Computed values

Crystal; Symmetry; Case; Method; Remark; Result; experimental value
RaIrPtSe2O4; C2; -; PBEsol; -; computed band-gap energy 0.00 eV; -
Ca2IrRhGa; C2; -; HSE06; -; cell volume per atom 20.4 Å3/atom; -
Rb3NiF7; P4/mbm; S substituting for F (6-fold site), 1 in 28; r²SCAN; -; "computed width of the largest electronic gap close to E_F 0.524 eV; computed HOMO-LUMO gap 0.000 eV"; -
stannous selenide (SnSe); P21/m, monoclinic; 2D form, 2 layers; HISS; doubtful: the cells may differ in a second way, such as a distortion that only some of them made, so their differences needn't come from the stated change; VBM depth below vacuum 4.90 eV; SnSe (orthorhombic (GeS-type, Pnma)): ionisation energy = 4.92 eV ((100) face, XPS secondary cut-off)
Sn5S6(110) surface; C2/m, monoclinic; 11.8 Å film; PBEsol+D3(BJ); doubtful: the cells may differ in a second way, such as a distortion that only some of them made, so their differences needn't come from the stated change; VBM depth below vacuum 5.10 eV; -
Cr4BC; I422, tetragonal; -; SevenNet-l3i5 (machine-learned potential); -; enthalpy of mixing ΔH_mix from the I4/mcm end members Cr2B and Cr2C 0.059 meV/atom; -
Sc4Ru7Ge6; Im-3m, cubic; Bi incorporated on the Ge sublattice (Bi_Ge), 1 in 12; vdW-DF3-opt1; doubtful: it includes the strain energy of another functional's geometry; energy of substitution 1.45 eV; -
MgHfRhGa; F-43m, cubic; -; PBEsol; -; density of states within about 0.4 eV of the Fermi energy 0.442 states/eV per atom; -
Ba2Se3(010) surface; P-1, triclinic; 19.6 Å film; r²SCAN; -; surface energy γ 0.46 J/m²; -
Cr2Rh3Pt4(001) surface; C2/m, monoclinic; 7.6 Å film; PBEsol+DMFT; not the ground state; "largest persistent d-electron local moment in the paramagnet 3.397 Bohr magnetons; instantaneous d-shell moment (maximum over sites) 3.692 Bohr magnetons"; -
Mn2FePtNi2(110) surface; P4mm, tetragonal; 7.7 Å film; r²SCAN; -; computed band-gap energy 0.00 eV; -
Mg2Pt3Ga2; R-3m, rhombohedral; Al incorporated on the Ga sublattice (Al_Ga), 1 in 14; r2SCAN+D3(BJ); -; energy of substitution -0.69 eV; -
NiZnGeO4; Cmcm; F substituting for O (3-fold site), 4.17% F; PBEsol+U; "not the ground state; doubtful: the moment doesn't fit the electron count, so bands are partly filled on this k-mesh"; "total spin moment m_s of the cell 12.02 Bohr magnetons; largest single-site spin moment (m_max) 1.768 Bohr magnetons"; -
V2FeGa; Ama2; neutral V-on-Fe antisite, 32-atom cell; PBEsol; -; density of states within about 0.4 eV of the Fermi energy 0.796 states/eV per atom; -
Ni2AuIn2; P3m1, trigonal; Pd incorporated on the Au sublattice (Pd_Au) (6-fold site), 1 in 6; PBEsol; -; energy of substitution 0.05 eV; -
MoRuIrO6; P3m1; neutral H interstitial, 36-atom cell; r²SCAN; -; "density of states within about 0.4 eV of the Fermi energy 0.207 states/eV per atom; largest single-site spin moment (m_max) 1.369 Bohr magnetons"; -